First-principles data

We ran RPBE on the FeB-type HfSi (2 1 0) surface in Pnma, No. 62 (remark: on (210), C next to Hf, H to Hf and Si) and found that its RPBE activation energy for CH₄ dissociation from the gas phase is 1.23 eV, its RPBE transition-state energy for CH₄ dissociation is 1.23 eV and its RPBE dissociative adsorption energy of CH₄ (adjacent fragments) is 1.12 eV.
We ran r2SCAN on Ac₃ThRh₄ in Pmm2, No. 25 and found that its average volume per atom is 25.1 Å3/atom.
When TlZnBO3 in P-1 is calculated with r2SCAN, the area fraction of the dominant facet family in the Wulff shape is 87 % and the particle elongation (Gibbs–Wulff construction) is 1.49.
We ran r2SCAN on the LaIn₂ (1 0 3) surface in Imma, No. 74 and found that its E_vac − EF is 3.72 eV.
When Li₄Sr₂CaSi₂N₆ in Cm, No. 8 is calculated with PBEsol ΔSCF, scaled to measurement, the estimated position of the lowest-energy 4f–5d absorption of trivalent cerium is 1.79 eV.
When the ScZrCo₂Si₂ (1 0 -1) surface in P2₁/m, No. 11 is calculated with r2SCAN, the E_vac − EF is 3.38 eV.
We ran r2SCAN on Ga₃F₈ in Cc, No. 9 and found that its net spin moment is 0.00 Bohr magnetons per atom.
We ran r2SCAN, Reuss's bound at 300 K on Zr2Ni2Cu5 in C2/m and found that its bulk modulus (Reuss bound) at 300 K calculated with r²SCAN is 155.7 GPa.
When Cs₅AsS₄F₂ in Cm, No. 8 is calculated with HSEsol, the average volume per atom is 35.1 Å3/atom.
We ran r2SCANh on BaPdSe in P2₁3, No. 198 and found that its net spin moment is 0.00 Bohr magnetons per atom.
We ran r2SCAN+rVV10 on Ru3Rh3Pt4Ge2 in P3m1 and found that its heat of formation is -0.06 eV/atom.
When Ta₂WAu in P4/mmm, No. 123 is calculated with r2SCAN, the modulus of rigidity is 75 GPa and the E-modulus is 203 GPa.